Calculated properties

With r²SCAN+U, we obtain for monoclinic SrNiRuO₆ in C2 a linear pressure coefficient of Eg of -2.2 meV/GPa, a calculated band gap volume deformation potential of 0.22 eV, a calculated V(∂Eg^dir/∂V) of 0.06 eV, a log-log slope of magnetic moment versus volume of 0.07 and a bulk modulus of 100 GPa.
Calculations on hexagonal BaOsH₉ in P6₃/mmc with r2SCAN yield an interband part of Im ε(ω) at a photon energy of 0.5 eV of 0.25, an interband part of Im ε(ω) at a photon energy of 0.75 eV of 2.3, an interband part of Im ε(ω) at a photon energy of 1 eV of 5.5, an interband part of Im ε(ω) at a photon energy of 1.25 eV of 5.1, an interband part of Im ε(ω) at a photon energy of 1.5 eV of 3.9 and an interband part of Im ε(ω) at a photon energy of 2 eV of 3.0.
Calculations on orthorhombic Mg₃HgO₄ in Cmmm with r²SCAN shifted to the HSE06 gap yield a refractive index along the a axis at 589 nm of 2.10, a refractive index n along [010] at λ = 589 nm of 2.05 and a refractive index for 589 nm light polarised parallel to the c-axis of 2.00.
Calculations on NiC8H12S4 in P-1 with r²SCAN+rVV10 yield a cell volume per atom of 10.8 Å^3/atom. As measured, it has a volume of 11.49 Å³/atom (293 K, diffraction).
Calculations on SrCeTi2O6 in I-42m with r²SCAN+U yield a net magnetization of 0.00 μB/atom.
With r2SCAN, we obtain for orthorhombic TiTa₅W₆ in Immm a n(Ti 3d) per atom summed over filled states of 2.8, a normalized first moment of the occupied Ti 3d projected density of states about EF of -1.42 eV, a n(Ta 5d) per atom summed over filled states of 4.0, a normalized first moment of the occupied Ta 5d projected density of states about EF of -2.13 eV, a n(W 5d) per atom summed over filled states of 5.0 and a normalized first moment of the occupied W 5d projected density of states about EF of -1.98 eV.
Calculations on orthorhombic Ce₃Cu₄Sn₄ in Immm with r2SCAN yield a max. atomic-sphere spin moment ms of 0.97 Bohr magnetons.
With r²SCAN+rVV10, we obtain for Nb2IrSe6 in C2/m an avg. Bader vol. (Ir) of 17.0 Å^3, an avg. Bader vol. (Nb) of 13.0 Å^3 and an avg. Bader vol. (Se) of 26.1 Å^3.